crystal	space group	case	functional	computed band gap [eV]	measured
AgCuSb2	Amm2	-	HSE06	0.0	-
Ga2AlN3	I-4m2	-2.25% biaxial strain in the (110) plane, other dimensions held	HSE06	4.1	Ga2AlN3 (alloy, P63mc): band gap = 4.09 eV (film, photoluminescence peak)